Within HSE06 hybrid DFT, Pd3 Sc2 Zr1 (space group P4/mmm) is found to have a calculated band gap of 0.00 eV.
Ag2S3 (space group Fdd2) was studied in DFT (PBEsol), where its calculated band gap equals 0.00 eV.
Zn4S3Te (space group R3m) (-4.5% uniaxial strain along [0001]) was studied in PBE0, where its calculated band gap equals 2.09 eV.
Within WC, AlPSe4 (space group I-4) (on the lattice of AlPS4) is found to have a calculated band gap of 0.74 eV.
Within HSE06 hybrid DFT, N2 S2 Sr5 (space group C2/m) is found to have a calculated band gap of 1.66 eV.
Si1 Ta1 (space group Pnma) (uniaxial [001] strain of +1%) was studied in HSEsol+SOC, where its calculated band gap equals 0.00 eV.
Ag1 B1 Se2 (space group C2/c) was studied in PBEsol0, where its calculated band gap equals 2.87 eV.
orthorhombic BaTiO3 (applied [100]–[001] shear of +2.25%) was studied in HSE06 hybrid DFT, where its calculated band gap equals 3.87 eV. Experimentally, unstrained BaTiO3 (P4mm) has a band gap of 3.23 eV.
Within DFT (PBEsol), Ba2 Ge1 O4 (space group I4/mmm) is found to have a calculated band gap of 2.50 eV.
TiO2(B) (space group C2/m) (applied [001]–[010] shear of +0.75%) was studied in LDA+U, where its calculated band gap equals 3.10 eV. Experimentally, TiO2 (TiO2 (B), C2/m) has a band gap of 3.0 eV (n-type).
Within MS1, Mo1 Nb1 Se3 Te1 (space group P3m1) is found to have a calculated band gap of 0.00 eV.
Within HSE03, Ta1 W1 (space group Fd-3m) is found to have a calculated band gap of 0.00 eV.
V2O5 (space group P-1) was studied in r2SCAN meta-GGA, where its calculated band gap equals 2.25 eV. Experiment gives V2O5 (Pmmn) an optical gap of 2.31 eV (powder, diffuse reflectance).
Within HSE06 hybrid DFT, GaAl5PAs5 (space group P3m1) (-2.4% biaxial strain in the (0001) plane) is found to have a calculated band gap of 1.91 eV.
Within r2SCAN meta-GGA, K1 O3 Zr1 (space group C2/m) (remark: doubtful: two programs disagree under PBEsol) is found to have a calculated band gap of 3.76 eV.
ordered In0.5Al0.5P0.5As0.5 (space group R3m) (+2% (0001) biaxial strain) was studied in HSE06 hybrid DFT, where its calculated band gap equals 1.80 eV.
Cd1 Te1 (space group P4_2/mnm) was studied in DFT-LDA, where its calculated band gap equals 0.53 eV. When Cd1 Te1 (cubic, F-43m) is measured, the band gap is 1.45 eV.
Cs2K2OCl2 (space group I4/mmm) was studied in HSE06 hybrid DFT, where its calculated band gap equals 2.51 eV.
Within HSE06 hybrid DFT, Al2 Ge1 Te1 (space group I-42d) (applied [100]–[001] shear of +1.5%) is found to have a calculated band gap of 1.60 eV.
Within HSE06 hybrid DFT, ordered Zr0.5Ti1.5OS (space group P3m1) (lattice parameters set to ZrTi3C2S2 values) is found to have a calculated band gap of 0.00 eV.
As2 Ca1 Mg2 (space group P-3m1) (lattice parameters set to CaMg2P2 values) was studied in HSE06 hybrid DFT, where its calculated band gap equals 1.89 eV.
Within DD-RSH-CAM, Al2 Ge1 Se1 (space group I-42d) (+3% (001) biaxial strain) is found to have a calculated band gap of 1.81 eV.
Hg4 Mn1 Se2 Te3 (space group Imm2) was studied in r2SCAN+rVV10 (remark: not the ground state), where its calculated band gap equals 0.00 eV.
ordered Ba0.5Sr0.5CaSn (space group Pmn2_1) was studied in TPSS, where its calculated band gap equals 0.31 eV.
Within r2SCAN+D3(BJ)-ATM, ordered RbLiMg0.5Zn0.5Se2 (space group C222) is found to have a calculated band gap of 2.88 eV.
Within HSE06+D3(BJ), Nb2 Pd1 S4 Se2 (space group C2/m) (uniaxial [010] strain of +0.5%) is found to have a calculated band gap of 0.00 eV.
Co1 N2 Ti4 Zn1 (space group Amm2) (+2.4% biaxial (010) strain at constant perpendicular cell length) was studied in BEEF-vdW, where its calculated band gap equals 0.00 eV.
Within DD-PBE0, ordered Mg0.5Zn0.5S0.5Se0.5 (space group Cc) is found to have a calculated band gap of 3.74 eV.
Within HSE06 hybrid DFT, Cu1 Fe1 I4 (space group I-4) (remark: not the ground state) is found to have a calculated band gap of 1.50 eV.
Ni1 Pt1 Si2 Ti2 (space group Pmn2_1) (lattice parameters set to Ti2PtPdSi2 values) was studied in WC, where its calculated band gap equals 0.00 eV.
In1 Nb6 V1 (space group Pm-3) was studied in AM05+SOC, where its calculated band gap equals 0.00 eV.
Within HSEsol, SnPb3S3Se (space group Pmmm) is found to have a calculated band gap of 0.00 eV.